Task: estimate the r²SCAN result for Ag3VO4 (silver orthovanadate) (space group No. 31).
Answer: volume 15.0 Å3/atom
Experimentally, Ag3VO4 (C2/c) has a volume of 14.55 Å³/atom (153 K, diffraction).